Formula  Space group  System  Method  Remark  Result  experimental value
ordered Mg0.5Zn0.5Ni2  No. 216  gallium substitutional on zinc (Ga(Zn)), 1 in 4  HSE06  -  substitution energy -0.35 eV  -
Ir1 La2 O2 P2 Ru1  No. 115  neutral phosphorus-on-iridium antisite (P(Ir)), 32-atom cell  HSEsol  -  density of states within about 0.4 eV of the Fermi level 0.127 states/eV per atom  -
Mg3V2O8  Cmce  -  SCAN  doubtful: it includes the strain energy of another functional's geometry  formation energy -2.89 eV per atom  -
As2 Ge1 Sc4 Se1  No. 10  titanium substitutional on scandium (Ti(Sc)) (next to 3 As, 1 Ge and 2 Se), 6.25% Ti  r²SCAN  -  lattice constant a 6.680 Å; lattice constant b 3.856 Å; lattice constant c 6.709 Å; mean distance from the doped site to its 6 nearest neighbours 2.673 Å; change in volume per atom -1.059 %  -
Ag1 Al1 Te2  No. 122  -  SCAN  -  calculated widest gap near the Fermi level 1.485 eV; calculated gap between filled and empty levels 1.485 eV  band gap 2.3 eV
Fe4 Mo1 Pt1  No. 216  manganese substitutional on molybdenum (Mn(Mo)), 1 in 4  AM05  doubtful  density of states within about 0.4 eV of the Fermi level 1.008 states/eV per atom; spin polarisation near the Fermi level -8.20 %; net spin moment of the cell 33.56 μB; largest spin moment on one atom 3.545 μB  -
In6GaBi2  C2/m  -  HSE06  -  calculated band gap 0.00 eV  -
MgSc2In  Fm-3m  neutral Mg vacancy, 32-atom cell  r²SCAN  -  density of states within about 0.4 eV of the Fermi level 0.791 states/eV per atom  -